HSE06+SOC predicts that electrons in TlLuTe2 (R-3m, No. 166) has a thermoelectric power (TEP) at 600 K with doping of 1e+18 per cubic centimetre of -667 μV K⁻¹, a thermoelectric power (TEP) at 600 K with doping of 1e+19 per cubic centimetre of -470 μV K⁻¹, a thermoelectric power (TEP) at 600 K with doping of 1e+20 per cubic centimetre of -275 μV K⁻¹ and a thermoelectric power (TEP) at 600 K with doping of 1e+21 per cubic centimetre of -103 μV K⁻¹.
r2SCAN+SOC predicts that electrons in TaVO5 (P21/c, No. 14) has a thermoelectric power (TEP) at 900 K with doping of 1e+18 per cubic centimetre of -633 μV K⁻¹, a thermoelectric power (TEP) at 900 K with doping of 1e+19 per cubic centimetre of -436 μV K⁻¹, a thermoelectric power (TEP) at 900 K with doping of 1e+20 per cubic centimetre of -244 μV K⁻¹ and a thermoelectric power (TEP) at 900 K with doping of 1e+21 per cubic centimetre of -78 μV K⁻¹.
HSE06+SOC gives holes in MgCdSi2As4 (I-4, No. 82) a thermoelectric power (TEP) at 600 K with doping of 1e+18 per cubic centimetre of 587 μV K⁻¹, a thermoelectric power (TEP) at 600 K with doping of 1e+19 per cubic centimetre of 395 μV K⁻¹, a thermoelectric power (TEP) at 600 K with doping of 1e+20 per cubic centimetre of 233 μV K⁻¹ and a thermoelectric power (TEP) at 600 K with doping of 1e+21 per cubic centimetre of 113 μV K⁻¹.
r2SCAN+SOC predicts that CdZnSe2 (I-42d, No. 122) has an undoped electrical conductivity over relaxation time at 900 K of 0.0017 ×10¹⁸ per Ω m s.
r²SCAN gives PbCrO4 (P21/c, No. 14) (remark: without LO-TO splitting) a highest phonon wavenumber at q = 0 (without LO–TO splitting) of 925 cm^-1. In experiments on PbCrO4 (P21/c), the highest zone-centre phonon is 879 cm⁻¹ (295 K, Raman scattering).
r2SCAN+SOC predicts that electrons in La2SiO5 (C2/c, No. 15) has a maximum S²σ/τ at 300 K of 3.1 ×10¹⁰ W/(m K² s), a maximum S²σ/τ at 600 K of 6.3 ×10¹⁰ W/(m K² s) and a maximum S²σ/τ at 900 K of 6.9 ×10¹⁰ W/(m K² s).
r2SCAN+rVV10 predicts that SrCaZnSbP (Cmc21) (at 600 K) has a lattice thermal conductivity κ_L of 0.92 W m⁻¹ K⁻¹, a lattice thermal conductivity κ_pure of isotopically pure material of 0.92 W m⁻¹ K⁻¹, a κ_lat (grain size 100 nm) of 0.76 W m⁻¹ K⁻¹, a lattice component of thermal diffusivity of 0.61 mm²/s, a constant-volume heat capacity of 1.51 MJ/(m³ K) and a C_v-weighted anharmonic phonon linewidth as % of frequency of 4.9.
r²SCAN gives Y4N2S3 (C2/m) (at 600 K) a frequency ω at which the normalized cumulative κ_L of 100 nm grains reaches 50% of 82 cm^-1 and a frequency ω at which the normalized cumulative κ_L of 100 nm grains reaches 90% of 199 cm^-1.
r²SCAN gives Sr7Zr(BO3)6 (R-3, No. 148) a % change in a per 1% change in cell volume of 0.36 and a percent c-axis strain at 1% volumetric strain of 0.28.
r²SCAN gives NdGaO3 (Pnma, No. 62) an average frequency weighted by the Nd partial VDOS of 139 cm^-1, an average frequency weighted by the Ga partial VDOS of 241 cm^-1 and an average frequency weighted by the O partial VDOS of 420 cm^-1.
r²SCAN predicts that Al2AsP (I-42d, No. 122) (at 600 K) has a lattice thermal conductivity κ_L of 19 W m⁻¹ K⁻¹, a lattice thermal conductivity κ_pure of isotopically pure material of 19 W m⁻¹ K⁻¹, a κ_lat (grain size 100 nm) of 8.5 W m⁻¹ K⁻¹, a lattice component of thermal diffusivity of 11 mm²/s, a constant-volume heat capacity of 1.83 MJ/(m³ K) and a C_v-weighted anharmonic phonon linewidth as % of frequency of 0.89.
r²SCAN predicts that Zn2NBr (Pna21, No. 33) has an average on-site IFC (Zn) of 172 N/m, an average on-site IFC (N) of 310 N/m and an average on-site IFC (Br) of 46 N/m.
HSE06+SOC gives electrons in In4SeS3 (Pmn21, No. 31) a thermoelectric power (TEP) at 300 K with doping of 1e+18 per cubic centimetre of -403 μV K⁻¹, a thermoelectric power (TEP) at 300 K with doping of 1e+19 per cubic centimetre of -213 μV K⁻¹ and a thermoelectric power (TEP) at 300 K with doping of 1e+20 per cubic centimetre of -69 μV K⁻¹.
HSE06+SOC gives holes in BaBi2O6 (P-31m) a thermoelectric power (TEP) at 900 K with doping of 1e+18 per cubic centimetre of 906 μV K⁻¹, a thermoelectric power (TEP) at 900 K with doping of 1e+19 per cubic centimetre of 707 μV K⁻¹, a thermoelectric power (TEP) at 900 K with doping of 1e+20 per cubic centimetre of 509 μV K⁻¹ and a thermoelectric power (TEP) at 900 K with doping of 1e+21 per cubic centimetre of 311 μV K⁻¹.
r2SCAN+rVV10 predicts that RbCuBr3 (I4/mmm, No. 139) has a Rb RMS displacement per axis at 298 K of 0.173 angstrom, a Cu RMS displacement per axis at 298 K of 0.136 angstrom and a Br RMS displacement per axis at 298 K of 0.161 angstrom.
r²SCAN gives Zr4AlC2S (P-6m2, No. 187) a plasma energy ħω_p of 3.0 eV, a ⟨v_F²⟩^(1/2) of 0.50 ×10⁶ m/s, a spin-summed density of states at the Fermi energy of 0.22 per eV per atom, an EPC constant λ of 0.21, a transport electron-phonon coupling constant of 0.23 and a phonon energy at 50% of the integrated transport EPC strength λ_tr of 22 meV.